{"compound": "TiSiN2O", "space_group": "Cc", "method": "PBE", "average volume per atom [Å³/atom]": 14.4}
{"compound": "KLaHf2O6", "space_group": "Amm2", "method": "SevenNet-0 (machine-learned potential)", "average volume per atom [Å³/atom]": 14.1}
{"compound": "BAlAsSb", "space_group": "R3m, #160", "method": "PET-OMat-S (machine-learned potential)", "average volume per atom [Å³/atom]": 21.2}
{"compound": "Ba2TiSnO6 (barium titanium tin oxide)", "space_group": "Fm-3m, #225", "method": "MACE-MPA-0 (machine-learned potential)", "average volume per atom [Å³/atom]": 13.8}
{"compound": "intermetallic Pd3Cu3Sn2", "space_group": "R3m, #160", "method": "PET-OMat-S (machine-learned potential)", "average volume per atom [Å³/atom]": 15.5}
{"compound": "CdZn5S5Se", "space_group": "P3m1, #156", "system": "-2% equibiaxial strain in (11-20)", "method": "PBE", "average volume per atom [Å³/atom]": 21.1}
{"compound": "tungsten mononitride", "space_group": "P63/mmc, #194", "expt.": "WN (P-6m2): volume 10.23 Å³/atom (diffraction)", "method": "PBEsol", "average volume per atom [Å³/atom]": 9.9}
{"compound": "CdHgTe2 (cadmium mercury telluride)", "space_group": "P3m1, #156", "system": "under an applied pressure of 4 GPa", "method": "MACE-MPA-0+D3(BJ) (machine-learned potential)", "average volume per atom [Å³/atom]": 32.4}
{"compound": "InAuO (indium gold oxide)", "space_group": "Cmme, #67", "system": "under an applied pressure of 12 GPa", "method": "MACE-MPA-0 (machine-learned potential)", "remark": "doubtful: it relaxed to a cell whose proportions differ from the given one's by over 8%", "average volume per atom [Å³/atom]": 17.1}
{"compound": "KLiTe2 (potassium lithium telluride)", "space_group": "P63/mmc, #194", "method": "PW91", "average volume per atom [Å³/atom]": 36.1}
{"compound": "Ba2BiNbO6", "space_group": "P4/mmm", "method": "SCAN", "average volume per atom [Å³/atom]": 15.9}
{"compound": "Ga4Al2P5As", "space_group": "Cm, #8", "method": "PET-MAD-S 1.6 (machine-learned potential)", "average volume per atom [Å³/atom]": 20.8}
{"compound": "hexagonal praseodymium(III) oxide", "system": "+2% equibiaxial strain in (10-10)", "expt.": "unstrained Pr2O3 (P321): volume 15.40 Å³/atom (diffraction)", "method": "PBE", "average volume per atom [Å³/atom]": 15.6}
{"compound": "MgCdCu2O4", "space_group": "Pm", "method": "PBE", "average volume per atom [Å³/atom]": 13.0}
{"compound": "titanium dioxide", "space_group": "P3121, #152", "system": "uniaxial strain ε = -1.5% along [0001]", "expt.": "unstrained TiO2 (P42/mnm): volume 10.38 Å³/atom (diffraction)", "method": "GFN1-xTB (tight binding)", "average volume per atom [Å³/atom]": 17.0}
{"compound": "AlB5N6", "space_group": "Amm2, #38", "method": "LDA", "average volume per atom [Å³/atom]": 9.6}
{"compound": "3R-calcium disilicide", "system": "initially R-3m, polymorph 1", "expt.": "CaSi2 (P-3m1): volume 22.25 Å³/atom (diffraction)", "method": "PBEsol+D3(BJ)", "average volume per atom [Å³/atom]": 21.2}
{"compound": "Hf3GeO8", "space_group": "Cmmm, #65", "method": "LAK", "average volume per atom [Å³/atom]": 10.5}
{"compound": "ScBN2", "space_group": "Pmm2, #25", "method": "rev-vdW-DF2", "average volume per atom [Å³/atom]": 10.2}
{"compound": "intermetallic Fe5Co6Pt2Ni", "space_group": "P4mm, #99", "system": "uniaxial strain ε = -1.5% along [110]", "method": "EAM (force field)", "average volume per atom [Å³/atom]": 11.4}
{"compound": "delta3-molybdenum mononitride", "expt.": "volume 10.01 Å³/atom (diffraction)", "method": "PBEsol", "average volume per atom [Å³/atom]": 9.8}
{"compound": "SrCaAsI", "space_group": "Pmm2, #25", "method": "PET-OMat-S+D3(BJ) (machine-learned potential)", "average volume per atom [Å³/atom]": 43.4}
{"compound": "intermetallic Cd2Bi", "space_group": "P63/mmc, #194", "method": "PET-OMAD-S (machine-learned potential)", "average volume per atom [Å³/atom]": 25.0}
{"compound": "CsAuO2 (cesium gold oxide)", "space_group": "Cmcm, #63", "method": "PBE", "average volume per atom [Å³/atom]": 26.4}